Relaxed structures from a DFT study of Pt on Mo's site in MoTe2 (P63/mmc)

They can include metastable forms and reference structures, such as a clean host or a free molecule. Learned potentials proposed many of the starting structures, and made any amorphous part.

A periodic cell (Mo17PtTe36, charge +2), relaxed in DD-RSH-CAM:
54
Lattice="10.6266 0 0 5.3133 9.2029 0 0 0 14.1809" pbc="T T T"
Te 8.907 7.19 1.623
Te 5.333 1.003 1.713
Te 7.076 4.102 1.728
Te 5.321 7.142 1.724
Te 12.386 7.185 1.713
Te 1.836 0.89 1.836
Te 3.539 4.092 1.81
Te 10.543 4.218 1.834
Te 8.959 1.078 1.939
Mo 3.616 1.982 3.544
Mo 6.979 2.105 3.545
Pt 10.89 2.202 3.544
Mo 5.372 5.146 3.545
Mo 12.378 5.211 3.545
Mo 8.681 5.322 3.545
Mo 7.175 7.924 3.544
Mo 14.174 8.048 3.544
Mo 10.618 8.178 3.545
Te 8.959 1.077 5.15
Te 1.836 0.889 5.253
Te 3.539 4.091 5.279
Te 10.543 4.218 5.255
Te 5.332 1.002 5.375
Te 7.078 4.101 5.362
Te 5.322 7.14 5.364
Te 12.388 7.186 5.377
Te 8.906 7.19 5.466
Te 3.547 2.048 8.858
Te 10.636 2.05 8.86
Te 7.095 2.05 8.861
Te 5.315 5.112 8.864
Te 8.86 5.116 8.864
Te 12.405 5.115 8.858
Te 7.089 8.185 8.865
Te 10.639 8.189 8.87
Te 14.178 8.187 8.86
Mo 1.782 1.033 10.637
Mo 5.326 1.04 10.635
Mo 8.872 1.034 10.635
Mo 3.549 4.095 10.635
Mo 7.094 4.097 10.636
Mo 10.64 4.097 10.633
Mo 5.323 7.165 10.634
Mo 8.866 7.166 10.635
Mo 12.417 7.163 10.635
Te 3.548 2.049 12.412
Te 7.095 2.049 12.41
Te 10.635 2.051 12.41
Te 5.314 5.114 12.406
Te 8.862 5.115 12.405
Te 12.403 5.115 12.411
Te 7.089 8.183 12.406
Te 10.64 8.187 12.4
Te 14.178 8.186 12.409

A periodic cell (Mo17PtTe36, charge +1, net moment 1 μB), relaxed in DD-RSH-CAM with forces of up to 0.14 eV/Å left:
54
Lattice="10.6266 0 0 5.3133 9.2029 0 0 0 14.1809" pbc="T T T"
Te 8.915 7.204 1.609
Te 5.32 0.994 1.696
Te 12.38 7.178 1.713
Te 1.846 0.9 1.817
Te 3.527 4.079 1.802
Te 7.084 4.103 1.768
Te 10.543 4.209 1.831
Te 5.332 7.144 1.758
Te 8.973 1.092 1.951
Mo 3.616 1.98 3.545
Mo 6.944 2.038 3.545
Pt 10.923 2.199 3.545
Mo 5.33 5.12 3.544
Mo 12.381 5.201 3.545
Mo 8.722 5.358 3.545
Mo 7.2 7.977 3.545
Mo 14.129 8.064 3.544
Mo 10.616 8.174 3.545
Te 8.973 1.091 5.138
Te 1.846 0.9 5.273
Te 3.527 4.078 5.287
Te 7.085 4.103 5.322
Te 10.543 4.208 5.257
Te 5.332 7.142 5.332
Te 5.319 0.993 5.393
Te 12.381 7.178 5.377
Te 8.915 7.204 5.48
Te 3.547 2.048 8.858
Te 7.095 2.05 8.861
Te 10.636 2.05 8.86
Te 5.314 5.112 8.861
Te 8.858 5.115 8.864
Te 12.404 5.116 8.858
Te 7.088 8.183 8.864
Te 10.638 8.189 8.87
Te 14.178 8.189 8.859
Mo 1.782 1.032 10.636
Mo 5.326 1.039 10.636
Mo 8.872 1.034 10.635
Mo 3.548 4.096 10.635
Mo 7.092 4.098 10.636
Mo 10.639 4.098 10.634
Mo 5.321 7.164 10.634
Mo 8.866 7.166 10.635
Mo 12.416 7.164 10.635
Te 3.547 2.049 12.412
Te 7.096 2.05 12.411
Te 10.636 2.051 12.41
Te 5.313 5.114 12.409
Te 8.86 5.114 12.405
Te 12.403 5.115 12.411
Te 7.088 8.182 12.406
Te 10.639 8.187 12.4
Te 14.178 8.188 12.409

A periodic cell (Mo17PtTe36, net moment 2 μB), relaxed in DD-RSH-CAM:
54
Lattice="10.6266 0 0 5.3133 9.2029 0 0 0 14.1809" pbc="T T T"
Te 8.932 7.183 1.564
Te 5.309 0.976 1.685
Te 12.348 7.156 1.676
Te 1.83 0.907 1.828
Te 3.522 4.079 1.799
Te 7.079 4.095 1.774
Te 10.534 4.204 1.832
Te 5.323 7.196 1.832
Te 8.931 1.078 1.94
Mo 3.624 1.97 3.541
Mo 6.916 2.004 3.542
Pt 10.878 2.193 3.541
Mo 5.322 5.098 3.541
Mo 12.367 5.204 3.542
Mo 8.739 5.367 3.542
Mo 7.337 7.99 3.541
Mo 10.608 8.147 3.542
Mo 13.996 8.074 3.543
Te 8.932 1.078 5.144
Te 1.83 0.907 5.256
Te 3.522 4.078 5.284
Te 7.08 4.094 5.309
Te 10.533 4.203 5.251
Te 5.324 7.194 5.252
Te 5.308 0.976 5.397
Te 12.348 7.155 5.41
Te 8.931 7.184 5.52
Te 3.535 2.041 8.855
Te 7.083 2.044 8.857
Te 10.623 2.042 8.856
Te 5.303 5.107 8.852
Te 8.845 5.106 8.862
Te 12.392 5.108 8.855
Te 7.074 8.177 8.86
Te 10.627 8.182 8.867
Te 14.166 8.18 8.855
Mo 1.77 1.024 10.633
Mo 5.314 1.032 10.633
Mo 8.859 1.026 10.632
Mo 3.539 4.09 10.632
Mo 7.076 4.091 10.633
Mo 10.626 4.089 10.631
Mo 5.309 7.155 10.631
Mo 8.852 7.159 10.632
Mo 12.404 7.156 10.632
Te 3.536 2.042 12.41
Te 7.083 2.043 12.409
Te 10.623 2.042 12.409
Te 5.302 5.109 12.412
Te 8.846 5.105 12.402
Te 12.392 5.106 12.409
Te 7.074 8.175 12.405
Te 10.627 8.18 12.398
Te 14.167 8.179 12.408

A periodic cell (Mo17PtTe36, charge -1, net moment 1 μB), relaxed in DD-RSH-CAM with forces of up to 0.14 eV/Å left:
54
Lattice="10.6266 0 0 5.3133 9.2029 0 0 0 14.1809" pbc="T T T"
Te 5.335 0.923 1.623
Te 1.999 0.931 1.67
Te 8.639 0.953 1.659
Te 8.934 7.069 1.74
Te 12.339 7.091 1.718
Te 3.483 4.095 1.84
Te 7.114 4.12 1.81
Te 5.31 7.156 1.784
Te 10.611 3.824 2.175
Pt 10.618 1.308 3.281
Mo 3.762 1.964 3.51
Mo 6.907 2.029 3.505
Mo 7.205 8.151 3.485
Mo 14.046 8.161 3.497
Mo 5.314 5.1 3.552
Mo 10.641 8.169 3.563
Mo 8.797 5.217 3.681
Mo 12.389 5.259 3.653
Te 1.811 1.084 5.165
Te 8.83 1.109 5.175
Te 5.314 7.218 5.237
Te 3.541 4.052 5.309
Te 5.341 0.964 5.432
Te 7.036 4.073 5.353
Te 12.409 7.243 5.423
Te 8.853 7.257 5.403
Te 10.593 4.352 5.557
Te 8.845 5.111 8.845
Te 12.399 5.11 8.847
Te 3.538 2.043 8.86
Te 7.086 2.044 8.864
Te 10.625 2.039 8.859
Te 5.31 5.12 8.851
Te 7.077 8.184 8.862
Te 10.625 8.175 8.858
Te 14.172 8.186 8.859
Mo 1.774 1.027 10.642
Mo 5.316 1.022 10.632
Mo 8.862 1.026 10.642
Mo 3.547 4.097 10.632
Mo 7.082 4.099 10.634
Mo 10.627 4.095 10.621
Mo 5.314 7.161 10.638
Mo 8.856 7.153 10.63
Mo 12.405 7.156 10.63
Te 3.548 2.05 12.407
Te 7.078 2.048 12.407
Te 10.627 2.051 12.415
Te 5.309 5.113 12.415
Te 8.857 5.104 12.406
Te 12.39 5.105 12.405
Te 7.086 8.173 12.412
Te 10.625 8.168 12.401
Te 14.164 8.176 12.414

A periodic cell (Mo17PtTe36, charge -2), relaxed in DD-RSH-CAM:
54
Lattice="10.6266 0 0 5.3133 9.2029 0 0 0 14.1809" pbc="T T T"
Te 2.02 0.934 1.655
Te 5.326 0.937 1.693
Te 8.626 0.976 1.686
Te 12.346 7.061 1.734
Te 3.513 4.119 1.815
Te 7.076 4.15 1.785
Te 8.936 7.04 1.756
Te 5.327 7.187 1.797
Te 10.609 3.781 2.187
Pt 10.644 1.251 3.283
Mo 3.696 2.052 3.52
Mo 6.915 2.115 3.522
Mo 7.24 8.169 3.489
Mo 14.03 8.157 3.502
Mo 5.303 5.13 3.557
Mo 12.415 5.196 3.645
Mo 10.651 8.117 3.564
Mo 8.764 5.155 3.661
Te 1.812 1.092 5.179
Te 8.84 1.143 5.152
Te 5.328 7.246 5.239
Te 3.559 4.085 5.33
Te 5.328 0.967 5.375
Te 7.012 4.11 5.37
Te 8.86 7.201 5.386
Te 12.411 7.199 5.408
Te 10.595 4.272 5.537
Te 5.308 5.125 8.847
Te 8.847 5.11 8.838
Te 12.397 5.109 8.839
Te 3.539 2.045 8.857
Te 7.084 2.046 8.862
Te 10.625 2.04 8.855
Te 7.079 8.185 8.861
Te 10.626 8.177 8.853
Te 14.171 8.187 8.856
Mo 1.775 1.03 10.641
Mo 5.315 1.023 10.632
Mo 8.861 1.027 10.641
Mo 3.546 4.099 10.631
Mo 7.08 4.103 10.634
Mo 10.625 4.095 10.62
Mo 8.858 7.149 10.628
Mo 5.313 7.163 10.637
Mo 12.404 7.155 10.627
Te 3.549 2.052 12.41
Te 7.077 2.05 12.409
Te 10.626 2.051 12.416
Te 5.307 5.117 12.417
Te 8.857 5.103 12.41
Te 12.388 5.105 12.405
Te 7.089 8.174 12.411
Te 10.625 8.169 12.403
Te 14.162 8.178 12.415

A periodic cell (Mo17PtTe36, charge -2), relaxed in DD-RSH-CAM with forces of up to 0.15 eV/Å left:
54
Lattice="10.6266 0 0 5.3133 9.2029 0 0 0 14.1809" pbc="T T T"
Te 5.333 0.918 1.613
Te 1.995 0.925 1.65
Te 8.661 0.975 1.666
Te 8.935 7.082 1.732
Te 12.347 7.102 1.713
Te 7.102 4.117 1.821
Te 5.314 7.157 1.798
Te 3.471 4.088 1.852
Te 10.605 3.816 2.172
Pt 10.645 1.29 3.296
Mo 3.744 1.932 3.509
Mo 6.892 1.995 3.511
Mo 7.221 8.169 3.489
Mo 14.042 8.186 3.501
Mo 5.301 5.103 3.554
Mo 10.653 8.16 3.561
Mo 8.815 5.246 3.662
Mo 12.366 5.286 3.651
Te 1.809 1.072 5.191
Te 8.852 1.131 5.179
Te 5.32 7.216 5.23
Te 3.522 4.046 5.294
Te 7.04 4.069 5.333
Te 5.334 0.955 5.44
Te 8.859 7.252 5.403
Te 12.414 7.256 5.422
Te 10.596 4.316 5.564
Te 5.308 5.12 8.849
Te 8.844 5.11 8.84
Te 12.4 5.11 8.841
Te 3.539 2.046 8.859
Te 7.084 2.046 8.863
Te 10.626 2.039 8.857
Te 7.078 8.185 8.86
Te 10.626 8.177 8.856
Te 14.172 8.187 8.857
Mo 1.775 1.028 10.642
Mo 5.314 1.023 10.633
Mo 8.86 1.026 10.641
Mo 3.545 4.096 10.635
Mo 7.08 4.1 10.637
Mo 10.625 4.096 10.617
Mo 8.856 7.149 10.629
Mo 5.313 7.161 10.637
Mo 12.403 7.155 10.629
Te 7.079 2.049 12.409
Te 3.549 2.051 12.412
Te 10.626 2.052 12.414
Te 5.307 5.115 12.419
Te 8.86 5.103 12.41
Te 12.386 5.104 12.408
Te 7.088 8.172 12.411
Te 10.624 8.168 12.402
Te 14.164 8.177 12.414

A periodic cell (Mo17PtTe36), relaxed in DD-RSH-CAM with forces of up to 0.11 eV/Å left:
54
Lattice="10.6266 0 0 5.3133 9.2029 0 0 0 14.1809" pbc="T T T"
Te 12.374 7.191 1.621
Te 1.896 0.92 1.723
Te 5.337 0.984 1.727
Te 7.023 4.139 1.728
Te 8.91 7.161 1.699
Te 3.496 4.08 1.807
Te 5.314 7.181 1.783
Te 8.884 1.065 1.944
Te 10.601 4.088 1.935
Pt 10.9 1.935 3.541
Mo 3.586 1.974 3.542
Mo 6.942 2.15 3.543
Mo 5.293 5.126 3.542
Mo 8.695 5.221 3.543
Mo 12.42 5.336 3.542
Mo 14.041 8.046 3.542
Mo 7.175 8.109 3.54
Mo 10.684 8.131 3.541
Te 8.888 1.069 5.139
Te 10.604 4.089 5.146
Te 3.496 4.081 5.278
Te 5.314 7.181 5.3
Te 1.896 0.918 5.36
Te 5.336 0.983 5.354
Te 7.023 4.14 5.356
Te 8.91 7.165 5.383
Te 12.377 7.196 5.463
Te 3.538 2.047 8.857
Te 7.079 2.05 8.859
Te 10.623 2.046 8.854
Te 5.301 5.115 8.852
Te 8.847 5.11 8.857
Te 12.388 5.112 8.854
Te 7.078 8.178 8.861
Te 10.622 8.186 8.863
Te 14.167 8.187 8.855
Mo 1.77 1.028 10.632
Mo 5.314 1.032 10.635
Mo 8.859 1.033 10.632
Mo 3.538 4.097 10.632
Mo 7.075 4.099 10.634
Mo 10.623 4.092 10.631
Mo 5.309 7.161 10.632
Mo 8.856 7.159 10.633
Mo 12.4 7.162 10.631
Te 3.538 2.048 12.409
Te 7.083 2.049 12.409
Te 10.624 2.046 12.409
Te 5.3 5.117 12.412
Te 8.849 5.109 12.408
Te 12.387 5.113 12.408
Te 7.078 8.179 12.405
Te 10.624 8.182 12.403
Te 14.166 8.187 12.407

A periodic cell (Mo17PtTe36, charge -2, net moment 2 μB), relaxed in DD-RSH-CAM:
54
Lattice="10.6266 0 0 5.3133 9.2029 0 0 0 14.1809" pbc="T T T"
Te 8.92 7.23 1.587
Te 1.913 0.865 1.691
Te 5.387 1.007 1.709
Te 10.585 4.326 1.666
Te 12.429 7.261 1.745
Te 3.549 4.095 1.795
Te 5.276 7.171 1.819
Te 7.139 4.034 1.871
Te 9.104 1.149 2.174
Pt 11.274 2.44 3.317
Mo 3.611 1.947 3.502
Mo 12.348 5.228 3.497
Mo 8.847 5.399 3.518
Mo 7.223 7.995 3.52
Mo 6.944 1.924 3.644
Mo 5.315 5.118 3.558
Mo 10.598 8.205 3.554
Mo 14.073 8.089 3.658
Te 1.702 0.949 5.171
Te 3.494 4.068 5.241
Te 10.547 4.1 5.192
Te 7.148 4.091 5.271
Te 5.346 7.131 5.339
Te 5.229 0.99 5.426
Te 12.325 7.12 5.4
Te 8.891 7.212 5.465
Te 8.665 0.89 5.572
Te 3.533 2.046 8.848
Te 7.085 2.047 8.835
Te 12.397 5.108 8.847
Te 14.172 8.18 8.83
Te 10.63 2.049 8.859
Te 5.313 5.106 8.853
Te 8.857 5.11 8.852
Te 7.08 8.185 8.855
Te 10.627 8.182 8.857
Mo 1.779 1.026 10.638
Mo 5.319 1.039 10.623
Mo 8.85 1.02 10.615
Mo 3.541 4.089 10.629
Mo 7.091 4.088 10.632
Mo 10.632 4.103 10.637
Mo 5.311 7.162 10.629
Mo 8.855 7.159 10.63
Mo 12.416 7.159 10.622
Te 3.546 2.045 12.414
Te 7.092 2.038 12.408
Te 10.618 2.043 12.406
Te 5.313 5.109 12.408
Te 8.85 5.112 12.408
Te 12.405 5.118 12.411
Te 7.077 8.174 12.405
Te 10.638 8.184 12.39
Te 14.17 8.187 12.407

A periodic cell (Mo17PtTe36, charge -1, net moment 3 μB), relaxed in DD-RSH-CAM:
54
Lattice="10.6266 0 0 5.3133 9.2029 0 0 0 14.1809" pbc="T T T"
Te 5.293 0.961 1.631
Te 8.925 7.199 1.593
Te 12.335 7.17 1.631
Te 3.533 4.086 1.805
Te 7.128 4.083 1.828
Te 5.324 7.202 1.831
Te 1.82 0.97 1.857
Te 8.839 1.016 1.917
Te 10.603 4.167 1.859
Mo 6.852 1.942 3.541
Mo 3.694 1.979 3.541
Pt 10.723 2.104 3.542
Mo 5.316 5.113 3.542
Mo 12.42 5.281 3.543
Mo 8.836 5.385 3.542
Mo 7.307 8.033 3.541
Mo 13.96 8.031 3.543
Mo 10.616 8.172 3.542
Te 1.82 0.969 5.227
Te 8.839 1.016 5.168
Te 10.603 4.167 5.224
Te 3.533 4.086 5.279
Te 7.129 4.082 5.254
Te 5.327 7.2 5.254
Te 5.292 0.962 5.451
Te 8.923 7.199 5.49
Te 12.335 7.171 5.455
Te 5.31 5.109 8.85
Te 3.537 2.046 8.855
Te 7.084 2.046 8.855
Te 10.624 2.044 8.854
Te 8.85 5.108 8.857
Te 12.396 5.108 8.854
Te 7.077 8.179 8.856
Te 10.626 8.183 8.866
Te 14.17 8.181 8.854
Mo 1.771 1.026 10.632
Mo 5.315 1.034 10.633
Mo 8.86 1.027 10.632
Mo 3.545 4.093 10.632
Mo 7.083 4.094 10.633
Mo 10.629 4.091 10.632
Mo 5.314 7.156 10.631
Mo 8.853 7.158 10.632
Mo 12.407 7.157 10.631
Te 3.537 2.046 12.41
Te 7.085 2.045 12.411
Te 10.624 2.044 12.409
Te 5.309 5.111 12.414
Te 8.851 5.107 12.408
Te 12.396 5.108 12.409
Te 7.077 8.178 12.407
Te 10.628 8.178 12.398
Te 14.17 8.179 12.408

A periodic cell (Mo17PtTe36, atomic moments summing to 1.8 μB), relaxed in r2SCAN+rVV10 with forces of up to 0.10 eV/Å left:
54
Lattice="10.6266 0 0 5.3133 9.2029 0 0 0 14.1809" pbc="T T T"
Te 5.326 0.957 1.604
Te 12.369 7.191 1.627
Te 8.91 7.183 1.661
Te 1.832 1.006 1.843
Te 8.775 1.014 1.843
Te 3.509 4.067 1.814
Te 7.083 4.095 1.754
Te 5.317 7.165 1.759
Te 10.622 4.1 1.879
Mo 3.752 1.928 3.542
Pt 10.607 1.947 3.542
Mo 6.873 2.02 3.544
Mo 5.331 5.115 3.542
Mo 8.789 5.272 3.543
Mo 12.405 5.335 3.543
Mo 7.196 8.067 3.542
Mo 14.073 8.07 3.542
Mo 10.663 8.188 3.542
Te 1.831 1.006 5.242
Te 8.775 1.013 5.243
Te 10.622 4.1 5.202
Te 3.508 4.067 5.27
Te 7.084 4.094 5.33
Te 5.317 7.164 5.327
Te 8.91 7.183 5.422
Te 5.321 0.955 5.482
Te 12.371 7.193 5.458
Te 3.538 2.046 8.838
Te 7.084 2.048 8.842
Te 10.625 2.044 8.834
Te 5.309 5.111 8.833
Te 8.854 5.108 8.837
Te 12.396 5.108 8.836
Te 7.08 8.18 8.837
Te 10.625 8.181 8.85
Te 14.17 8.183 8.838
Mo 1.772 1.028 10.631
Mo 5.315 1.033 10.634
Mo 8.863 1.03 10.632
Mo 3.546 4.097 10.632
Mo 7.085 4.1 10.632
Mo 10.63 4.092 10.631
Mo 5.317 7.161 10.631
Mo 8.855 7.159 10.631
Mo 12.406 7.158 10.631
Te 3.538 2.046 12.426
Te 7.086 2.047 12.425
Te 10.626 2.043 12.428
Te 5.309 5.113 12.43
Te 8.854 5.108 12.426
Te 12.395 5.107 12.427
Te 7.081 8.18 12.425
Te 10.626 8.176 12.415
Te 14.17 8.181 12.423
